First-principles data

[HSE06] Cs₂Pd₂CoS₄ in No. 69, neutral Co vacancy, 36-atom supercell: calculated widest DOS gap near the Fermi level E_F = 0.836 eV, calculated E_gap (HOMO-LUMO) = 0.836 eV, M_tot per cell = 5 μ_B, maximum local spin moment = 1.997 μ_B
[HSE06] Mg₂CuTeO₆ in No. 1: calculated widest DOS gap near the Fermi level E_F = 3.595 eV, calculated E_gap (HOMO-LUMO) = 3.595 eV, maximum local spin moment = 0.780 μ_B
[HISS] In4Se3S in Imm2, neutral S-on-Se antisite (site 1 of 3), 32-atom cell: calculated widest DOS gap near the Fermi level E_F = 1.605 eV, calculated E_gap (HOMO-LUMO) = 1.605 eV
[HSE06] scheelite-type LuVO4 in I41/a, Sr substituting for Lu, 1 in 4: calculated widest DOS gap near the Fermi level E_F = 3.448 eV, calculated E_gap (HOMO-LUMO) = 0.315 eV, M_tot per cell = 1 μ_B, maximum local spin moment = 0.301 μ_B; vs observed: undoped LuVO4 (I41/amd): band gap = 3.8 eV (single crystal)
[HSE06] Mg₂Sn₂P₃As in No. 5, substitutional Ge on the P site (site 1 of 2), on 1 of 12 sublattice sites (remark: doubtful): calculated widest DOS gap near the Fermi level E_F = 0.593 eV
[PBE0-1/3] Bi₂MnNiO₆ in No. 14, substitutional Sb on the Bi site, on 1 of 8 sublattice sites: calculated widest DOS gap near the Fermi level E_F = 3.423 eV, calculated E_gap (HOMO-LUMO) = 3.423 eV, M_tot per cell = 20 μ_B, maximum local spin moment = 2.843 μ_B
[HSE12] Cd₅ZnS₄Se₂ in No. 8, neutral Cd vacancy (site 4 of 5), 24-atom supercell: calculated widest DOS gap near the Fermi level E_F = 1.706 eV, calculated E_gap (HOMO-LUMO) = 0.000 eV, maximum local spin moment = 0.354 μ_B
[BEEF-vdW] rock-salt magnesia, substitutional Hf on the Mg site, on 1 of 27 sublattice sites: calculated widest DOS gap near the Fermi level E_F = 4.777 eV, calculated E_gap (HOMO-LUMO) = 0.000 eV; vs observed: undoped MgO (Fm-3m): band gap = 7.8 eV
[PBEsol] LuScTa2O8 in P2, Mo substituting for Ta (site 2 of 2), 1 in 4: calculated widest DOS gap near the Fermi level E_F = 2.444 eV, calculated E_gap (HOMO-LUMO) = 0.270 eV
[HSE06] Cs2SeF2Cl4 in I4/mmm, neutral Se vacancy, 36-atom cell: calculated widest DOS gap near the Fermi level E_F = 2.594 eV, calculated E_gap (HOMO-LUMO) = 0.000 eV, M_tot per cell = 4 μ_B, maximum local spin moment = 0.670 μ_B
[PBEsol+D3(BJ)] NaCaLuH₆ in No. 174, neutral Lu-on-Na antisite defect, 54-atom supercell: calculated widest DOS gap near the Fermi level E_F = 2.960 eV, calculated E_gap (HOMO-LUMO) = 0.000 eV
[LDA] Ba₃As₂O₈ in No. 166, substitutional S on the O site (2-fold site), on 1 of 16 sublattice sites: calculated widest DOS gap near the Fermi level E_F = 3.363 eV, calculated E_gap (HOMO-LUMO) = 3.363 eV
[HSE06] wurtzite-derived beryllium silicon nitride, substitutional Cr on the Si site, on 1 of 8 sublattice sites: calculated widest DOS gap near the Fermi level E_F = 3.659 eV, calculated E_gap (HOMO-LUMO) = 3.659 eV, M_tot per cell = 2 μ_B, maximum local spin moment = 1.750 μ_B
[r2SCAN+rVV10] In2S3 in I41/amd, Hg substituting for In (site 2 of 3), 1 in 16: calculated widest DOS gap near the Fermi level E_F = 1.421 eV, calculated E_gap (HOMO-LUMO) = 0.000 eV; vs observed: undoped In2S3 (β, I41/amd): band gap = 2.0 eV (direct)
[HSE06] cubic zinc(II) selenide, substitutional Ir on the Zn site, on 1 of 16 sublattice sites: calculated widest DOS gap near the Fermi level E_F = 1.697 eV, calculated E_gap (HOMO-LUMO) = 1.697 eV, M_tot per cell = 3 μ_B, maximum local spin moment = 1.834 μ_B; vs observed: undoped ZnSe (F-43m): band gap = 2.82 eV
[GW (G0W0@r2SCAN)] In3AlP2Sb2 in Fmm2: calculated widest DOS gap near the Fermi level E_F = 0.685 eV, calculated E_gap (HOMO-LUMO) = 0.685 eV
[HSE06] SnGe₂Si₅ in No. 121, neutral Si-on-Ge antisite defect, 32-atom supercell: calculated widest DOS gap near the Fermi level E_F = 1.072 eV, calculated E_gap (HOMO-LUMO) = 1.072 eV
[AM05] KCu₂TaSe₄ in No. 6: calculated widest DOS gap near the Fermi level E_F = 1.669 eV, calculated E_gap (HOMO-LUMO) = 1.669 eV
[r2SCAN+D3(BJ)] alpha-SrGeP₂O₈: calculated widest DOS gap near the Fermi level E_F = 5.374 eV, calculated E_gap (HOMO-LUMO) = 5.374 eV
[MS-B86bl] AgCNS in No. 58: calculated widest DOS gap near the Fermi level E_F = 2.535 eV, calculated E_gap (HOMO-LUMO) = 2.535 eV; vs observed: AgCNS (C2/c): band gap = 3.4 eV (powder, nanostructure, diffuse reflectance)
[r2SCAN50] TaNb₃N₄ in No. 38 (remark: doubtful: the k-mesh, or the interpolation on it, may be too coarse): calculated widest DOS gap near the Fermi level E_F = 1.657 eV, calculated E_gap (HOMO-LUMO) = 1.657 eV
[DD-PBE0] ilmenite-type LN: calculated widest DOS gap near the Fermi level E_F = 6.331 eV, calculated E_gap (HOMO-LUMO) = 6.331 eV; vs observed: LiNbO3 (R3c): band gap = 4.0 eV (approximate)
[GW (G0W0@r2SCAN)] GaAlBN₃ in No. 9: calculated widest DOS gap near the Fermi level E_F = 5.625 eV, calculated E_gap (HOMO-LUMO) = 5.625 eV
[r2SCAN+D4] CdZn₃S₂Te₂ in No. 156: calculated widest DOS gap near the Fermi level E_F = 0.843 eV, calculated E_gap (HOMO-LUMO) = 0.843 eV
[PBE0] Si₂CN₄ in No. 7, substitutional Li on the Si site, on 1 of 8 sublattice sites: calculated widest DOS gap near the Fermi level E_F = 3.865 eV, calculated E_gap (HOMO-LUMO) = 1.997 eV, M_tot per cell = 3 μ_B, maximum local spin moment = 0.542 μ_B
[HSE06] GeSi₅ in No. 187: calculated widest DOS gap near the Fermi level E_F = 0.990 eV, calculated E_gap (HOMO-LUMO) = 0.990 eV
[HSE06] CsCaBr3 in Cmcm, Rb substituting for Cs, 1 in 6: calculated widest DOS gap near the Fermi level E_F = 5.554 eV, calculated E_gap (HOMO-LUMO) = 5.554 eV
[TPSSh] Cd₂Zn₄SSe₅ in No. 8, substitutional Hg on the Zn site (site 4 of 4), on 1 of 12 sublattice sites: calculated widest DOS gap near the Fermi level E_F = 1.629 eV, calculated E_gap (HOMO-LUMO) = 1.629 eV
[HSE06] thorium nitride chloride (ThNCl) in No. 129: calculated widest DOS gap near the Fermi level E_F = 3.696 eV, calculated E_gap (HOMO-LUMO) = 3.696 eV; vs observed: band gap = 3.79 eV (UV-vis diffuse reflectance)
[r2SCAN0] scheelite-type barium molybdate in No. 88: calculated widest DOS gap near the Fermi level E_F = 6.808 eV, calculated E_gap (HOMO-LUMO) = 6.808 eV; vs observed: band gap = 4.43 eV (Urbach fit of absorption edge)
[HSE06] In₄AlP₂As₃ in No. 1, substitutional Hg on the In site (site 2 of 4), on 1 of 12 sublattice sites: calculated widest DOS gap near the Fermi level E_F = 1.008 eV, calculated E_gap (HOMO-LUMO) = 0.000 eV
[HSE06] La3CuSiSe7 in P63, Br substituting for Se (site 2 of 3), 1 in 14: calculated widest DOS gap near the Fermi level E_F = 2.271 eV, calculated E_gap (HOMO-LUMO) = 0.000 eV